Computed values

With HSE, we obtain for Ba2S3 (space group P-1) a theoretical Eg of 2.7 eV.
Calculations on CaRuNiGa2 (space group I-4m2) with GGA-PBEsol yield an elastic constant C33 of 141.4 GPa, an elastic constant C44 of 37.82 GPa, a Drude plasma energy ħω_p averaged over directions of 2.680 eV, a free-carrier plasma energy in the ab plane of 3.198 eV, a bulk resistivity × MFP, directional mean of 30.20 10⁻¹⁶ Ω m² and a (ρλ)_ab of 21.72 10⁻¹⁶ Ω m².
Calculations on Sr5AsP7 (space group Cm) with GGA-PBEsol yield a mh* (harmonic average over directions) of 0.593 m_0, a G_Hill of 32.26 GPa, an E_VRH of 79.26 GPa, a Hill-averaged Poisson ratio of 0.228 and a longitudinal sound velocity vl (polycrystalline) of 4.992 km s⁻¹.
With HISS, we obtain for C49 titanium disilicide (space group Cmcm) a N(E) within ~0.2 eV of EF of 0.184 states/eV per atom.
Calculations on Sr4SnS5 (space group R-3m) with PBEsol0 (remark: without LO-TO splitting) yield a highest phonon wavenumber at q = 0 (without LO–TO splitting) of 285 cm-1.
Calculations on CaF2-type cobalt disilicide with GFN1-xTB (tight binding) yield an atomic volume of 14 Å^3/atom. Experimentally, it has a volume of 12.87 Å³/atom (diffraction).
With r²SCAN, we obtain for MgLu2N (space group P63/mmc) a ρ_calc of 8.022 g/cm^3, an average nearest-neighbor distance ⟨dNN⟩ of 2.604 Å, a lattice parameter a of 3.379 Å, a cell length c of 16.25 Å and a mean bond length between the Lu site and its 3 nearest neighbours of 2.346 Å.
Calculations on MgZnGeO4 (space group Imma) with MACE-MPA-0+D3(BJ) (machine-learned potential) yield a compression modulus of 149 GPa.
Calculations on HgZnSe2 (space group P3m1) with GGA-PBEsol yield a lowest zone-centre optic mode frequency (negative when imaginary) of 19.12 cm-1.
Calculations on B5PAsSb3 (space group R3m) (+1.5% biaxial strain in the (10-10) plane) with r²SCAN (remark: without LO-TO splitting) yield a highest phonon wavenumber at q = 0 (without LO–TO splitting) of 725 cm-1.
Calculations on BaHSBr (space group P63mc) (in the BaHSI lattice) with DD-r²SCANH yield a theoretical Eg of 6.5 eV.
With BEEF-vdW, we obtain for Sc2SnN3 (space group Immm) a heat of formation of -1.0 eV per atom.